Simulation summary

* manganese aluminum germanide (MnAlGe) in Cm: DFT (r2SCAN) calculated E$_g$ 0.00 eV; vs expt.: MnAlGe (P4/nmm): band gap = 0 eV (metallic, no gap)
* Cu2Se3O6 in P-1: hybrid DFT (HSE06) calculated E$_g$ 0.71 eV